How well do first-principles methods describe CoPtF6 (R-3)?

Lattice constant a
- experiment: 5 Å
- calculated, r²SCAN: 4.987 Å
- calculated, GGA-PBEsol: 4.993 Å
- calculated, HSE: 5.145 Å

Lattice constant c
- experiment: 13.81 Å
- experiment: 13.82 Å (LiSbF6 type, powder)
- calculated, r²SCAN: 13.66 Å
- calculated, HSE: 13.63 Å
- calculated, GGA-PBEsol: 13.61 Å

Volume
- experiment: 12.46 Å³/atom (diffraction)
- calculated, GGA-PBE: 13.2 Å³/atom
- calculated, SevenNet-l3i5 (machine-learned potential): 13.26 Å³/atom
- calculated, GGA-PBEsol: 12.35 Å³/atom
- calculated, r²SCAN+U: 12.33 Å³/atom
- calculated, PBEsol+U: 12.3 Å³/atom
- calculated, MACE-MPA-0 (machine-learned potential): 13.74 Å³/atom
- calculated, HSE: 13.02 Å³/atom
- calculated, vdW-DF-C09: 11.63 Å³/atom
- calculated, r²SCAN: 12.26 Å³/atom

Density
- experiment: 6.09 g/cm³ (LiSbF6 type, powder)
- calculated, GGA-PBE: 5.79 g/cm³
- calculated, r²SCAN: 6.23 g/cm³
- calculated, r²SCAN+U: 6.19 g/cm³
- calculated, HSE: 5.86 g/cm³
- calculated, GGA-PBEsol: 6.241 g/cm³